## Mn₂KH₇ [Cmmm, no. 65]
DFT (LDA) results
density of states within about 0.2 eV of the Fermi level: 0.359 states/eV per atom
spin polarisation near the Fermi level: -55.81 %
largest spin moment on one atom: 2.822 μB

## Ti₃Fe₄Si [Im3̄m, no. 229]
WC results
density of states within about 0.2 eV of the Fermi level: 0.186 states/eV per atom

## cubic perovskite NbBaO₃, biaxially strained by -0.5% in the (111) plane
DFT-PBEsol results
density of states within about 0.2 eV of the Fermi level: 0.244 states/eV per atom
energy relative to the unstrained cell: 0.685 meV/atom
mean in-plane stress, positive in tension: -1.514 GPa

## Ag₂BaGe₂ [I4/mmm, no. 139], ε_[100] = +2.4%, uniaxial
r2SCAN+rVV10 results
density of states within about 0.2 eV of the Fermi level: 0.363 states/eV per atom

## Sc6In2N [Fm-3m], +1.5% biaxial strain in the (111) plane
r2SCAN-L results
density of states within about 0.2 eV of the Fermi level: 1.043 states/eV per atom
energy relative to the unstrained cell: 4.335 meV/atom
mean in-plane stress, positive in tension: 2.633 GPa

## Ni₃Zn [I4/mmm, no. 139], lattice parameters set to NbNi₃ values
TM results
density of states within about 0.2 eV of the Fermi level: 1.103 states/eV per atom
mean Fermi velocity: 2.277 10⁵ m/s
spin polarisation near the Fermi level: -64.28 %
largest spin moment on one atom: 0.601 μB

## AgNi₃Al₄ [P4̄m2, no. 115], ε_[001] = +0.8%, uniaxial
DFT-r2SCAN results
density of states within about 0.2 eV of the Fermi level: 0.323 states/eV per atom
energy relative to the unstrained cell: 0.405 meV/atom
uniaxial stress, positive in tension: 1.282 GPa

## AsSe [F4̄3m, no. 216], pressurized to 4.5 GPa
r2SCAN+D3(BJ) results
density of states within about 0.2 eV of the Fermi level: 0.574 states/eV per atom
mean Fermi velocity: 7.874 10⁵ m/s
enthalpy relative to the Cmc21 structure: 555.2 meV/atom

## Ti2GeN [P63/mmc]
DFT-PBEsol results
density of states within about 0.2 eV of the Fermi level: 0.519 states/eV per atom

## Pd₃Si [Pm3̄m, no. 221]
DFT-HSE06 results
density of states within about 0.2 eV of the Fermi level: 0.230 states/eV per atom
mean Fermi velocity: 2.941 10⁵ m/s
shear modulus (Hill average): 69.95 GPa
Young's modulus (Hill average): 187.3 GPa
elastic constant C11: 264.2 GPa
elastic constant C12: 159.2 GPa

## Pd₅Pt₂Fe₂Mn [P4mm, no. 99], lattice parameters set to MnFe₂Pt₂Ni₅ values
DFT-PBEsol results
density of states within about 0.2 eV of the Fermi level: 0.954 states/eV per atom
spin polarisation near the Fermi level: 5.13 %
largest spin moment on one atom: 2.639 μB

## CoCuCsS₂ [I4̄m2, no. 119], ε = +4.5% along [001], all other strain components zero
optB86b-vdW results
density of states within about 0.2 eV of the Fermi level: 0.818 states/eV per atom
spin polarisation near the Fermi level: -52.34 %
largest spin moment on one atom: 1.919 μB

## PdSe [P63/mmc]
DFT-HSE06 results
density of states within about 0.2 eV of the Fermi level: 0.273 states/eV per atom
mean Fermi velocity: 5.815 10⁵ m/s

## Al₄TlRh₅ [P4/mmm, no. 123]
DFT-PBEsol results
density of states within about 0.2 eV of the Fermi level: 0.270 states/eV per atom

## CrNb₂B₆ [P6/mmm, no. 191]
rSCAN results
density of states within about 0.2 eV of the Fermi level: 0.302 states/eV per atom
spin polarisation near the Fermi level: 25.96 %
largest spin moment on one atom: 2.587 μB

## Al₄Pd₅Sc [P4/mmm, no. 123]
DFT-r2SCAN results
density of states within about 0.2 eV of the Fermi level: 0.397 states/eV per atom

## Hf2Mn3Ru [R-3m]
DFT-PBEsol results
density of states within about 0.2 eV of the Fermi level: 1.212 states/eV per atom
spin polarisation near the Fermi level: 11.17 %
largest spin moment on one atom: 0.840 μB
magnetocrystalline anisotropy (positive for an easy axis): -0.110 meV/atom
magnetocrystalline anisotropy per volume (positive for an easy axis): -1.248 MJ/m³
orbital moment of the most magnetic element: 0.010 μB

## BiNb₂S₆ [C2/m, no. 12], biaxially strained by -1.5% in the (001) plane
HSE12s results
density of states within about 0.2 eV of the Fermi level: 0.107 states/eV per atom

## HgGaSe2 [I4/mcm]
DFT-r2SCAN results
density of states within about 0.2 eV of the Fermi level: 0.423 states/eV per atom

## SnNbS₂Se₂ [C2/m, no. 12], under +3% shear between [010] and [001]
r2SCAN-L results
density of states within about 0.2 eV of the Fermi level: 0.442 states/eV per atom

## CrV₂NbN₄ [Cmmm, no. 65]
MS-B86bl results
density of states within about 0.2 eV of the Fermi level: 0.583 states/eV per atom
spin polarisation near the Fermi level: 46.01 %
largest spin moment on one atom: 2.570 μB

## RhRu₃Ni₂Pt₂ [I4mm, no. 107]
HISS results
density of states within about 0.2 eV of the Fermi level: 0.571 states/eV per atom

## Si5GeSn4 [R3m], +1% biaxial strain in the (10-10) plane
DFT-PBEsol results
density of states within about 0.2 eV of the Fermi level: 0.027 states/eV per atom
energy relative to the unstrained cell: 2.009 meV/atom
mean in-plane stress, positive in tension: 1.295 GPa

## Cu₄HgS₅ [I4̄, no. 82]
DFT-r2SCAN results
density of states within about 0.2 eV of the Fermi level: 0.718 states/eV per atom

## LaSi4C4 [P-6m2]
N12 results
density of states within about 0.2 eV of the Fermi level: 0.357 states/eV per atom

## AlNi₂B₂ [Cmmm, no. 65]
DFT (LDA) results
density of states within about 0.2 eV of the Fermi level: 0.242 states/eV per atom

## ZrTe₂ [R3̄m, no. 166]
rev-vdW-DF2 results
density of states within about 0.2 eV of the Fermi level: 0.324 states/eV per atom
mean Fermi velocity: 5.029 10⁵ m/s
shear modulus (Hill average): 11.97 GPa
Young's modulus (Hill average): 30.95 GPa
elastic constant C11: 64.78 GPa
elastic constant C12: 14.12 GPa

## SrN [C2/m, no. 12]
optPBE-vdW results
density of states within about 0.2 eV of the Fermi level: 0.527 states/eV per atom

## CuSb₂Se₆ [C2/m, no. 12]
r2SCAN+rVV10 results
density of states within about 0.2 eV of the Fermi level: 0.495 states/eV per atom

## Au₄NbMg₃ [P4/mmm, no. 123], biaxially strained by +2% in the (001) plane
revTPSS results
remark: doubtful: the k-mesh, or the interpolation on it, may be too coarse
density of states within about 0.2 eV of the Fermi level: 0.417 states/eV per atom

## Sn₂Fe₃ [R3̄m, no. 166], ε_[0001] = +2%, uniaxial
DFT-r2SCAN results
density of states within about 0.2 eV of the Fermi level: 0.523 states/eV per atom
spin polarisation near the Fermi level: -22.15 %
largest spin moment on one atom: 2.496 μB
expt.: unstrained Sn2Fe3 (R-3m): ordered moment = 2.1 μB (single crystal, for Fe, 5 K, saturation magnetization per Fe)

## Ga₅PtSc₃ [P6̄2m, no. 189]
mBEEF results
density of states within about 0.2 eV of the Fermi level: 0.240 states/eV per atom